DFT results

[r2SCAN] iron dioxide (No. 122): largest local moment = 2.62 Bohr magnetons, magnetic polarization J = 0.00 T, magnitude of the spin polarization at the Fermi level = 0.0 %, FM stabilisation energy against the most favourable competing order = -259 meV per magnetic atom
[r2SCAN] GaMnFe2 (No. 63): largest local moment = 3.36 Bohr magnetons, magnetic polarization J = 1.91 T, magnitude of the spin polarization at the Fermi level = 23 %, FM stabilisation energy against the most favourable competing order = 41 meV per magnetic atom
[PBE] Zn11Gd3 (No. 71): largest local moment = 7.06 Bohr magnetons, magnetic polarization J = 0.99 T, magnitude of the spin polarization at the Fermi level = 23 %, FM stabilisation energy against the most favourable competing order = 1 meV per magnetic atom
[PBE] manganese(II) tantalate (No. 162): largest local moment = 4.21 Bohr magnetons, magnetic polarization J = 0.00 T, FM stabilisation energy against the most favourable competing order = -13 meV per magnetic atom
[PBE] Co2MnSn (Fm-3m): largest local moment = 3.15 Bohr magnetons, magnetic polarization J = 1.09 T, magnitude of the spin polarization at the Fermi level = 76 %, FM stabilisation energy against the most favourable competing order = 126 meV per magnetic atom; vs lab value: ordered moment 3.6 μB (L2_1, for Mn); Co2MnSn (Fm-3m): saturation magnetisation 0.993 T (298 K, effective magnetisation, includes small anisotropy contribution; 100 nm film, ferromagnetic resonance)
[PBE] CrFeLi2O4 (No. 15): largest local moment = 3.65 Bohr magnetons, magnetic polarization J = 0.00 T, FM stabilisation energy against the most favourable competing order = -91 meV per magnetic atom
[r2SCAN] MnCuKO3 (No. 15): largest local moment = 3.08 Bohr magnetons, magnetic polarization J = 0.00 T, FM stabilisation energy against the most favourable competing order = -40 meV per magnetic atom
[r2SCAN] Gd4C2H2Se (No. 194) (remark: the magnetic order is undecided): largest local moment = 6.95 Bohr magnetons, magnetic polarization J = 0.00 T, FM stabilisation energy against the most favourable competing order = 0.0 meV per magnetic atom
[r2SCAN] iron monoaluminide (No. 139): largest local moment = 2.50 Bohr magnetons, magnetic polarization J = 1.02 T, magnitude of the spin polarization at the Fermi level = 1 %, FM stabilisation energy against the most favourable competing order = 36 meV per magnetic atom; vs lab value: FeAl (Pm-3m): ordered moment 0 μB (for Fe)
[r2SCAN+U] Mg4Ni2SiO8 (I4/mmm): largest local moment = 1.65 Bohr magnetons, magnetic polarization J = 0.00 T, FM stabilisation energy against the most favourable competing order = -117 meV per magnetic atom
[r2SCAN+U] ferric antimonate (No. 13): largest local moment = 4.02 Bohr magnetons, magnetic polarization J = 0.00 T, FM stabilisation energy against the most favourable competing order = -22.6 meV per magnetic atom
[r2SCAN+U] columbite manganese(II) niobate: largest local moment = 4.21 Bohr magnetons, magnetic polarization J = 0.00 T, FM stabilisation energy against the most favourable competing order = -1 meV per magnetic atom
[PBE] CrBa3S5 (No. 140): largest local moment = 1.62 Bohr magnetons, magnetic polarization J = 0.00 T, FM stabilisation energy against the most favourable competing order = -5 meV per magnetic atom; vs lab value: CrBa3S5 (hexagonal, dimerized face-sharing CrS6 chains, P-62c): ordered moment 1.03 μB (for Cr, 4 K, neutron powder diffraction)
[r2SCAN+rVV10] B2 GaCo: largest local moment = 0.70 Bohr magnetons, magnetic polarization J = 0.00 T, magnitude of the spin polarization at the Fermi level = 0.0 %, FM stabilisation energy against the most favourable competing order = -37 meV per magnetic atom
[r2SCAN+U] FeBaO3 (No. 160): largest local moment = 3.77 Bohr magnetons, magnetic polarization J = 0.00 T, FM stabilisation energy against the most favourable competing order = -63.2 meV per magnetic atom; vs lab value: FeBaO3 (cubic perovskite, Pm-3m): saturation moment per atom 0.7 μB (powder, in a saturating field, magnetisation)
[r2SCAN] Pa3ScS4 (No. 221) (remark: the magnetic order is undecided): largest local moment = 0.29 Bohr magnetons, magnetic polarization J = 0.11 T, magnitude of the spin polarization at the Fermi level = 32 %, FM stabilisation energy against the most favourable competing order = 3 meV per magnetic atom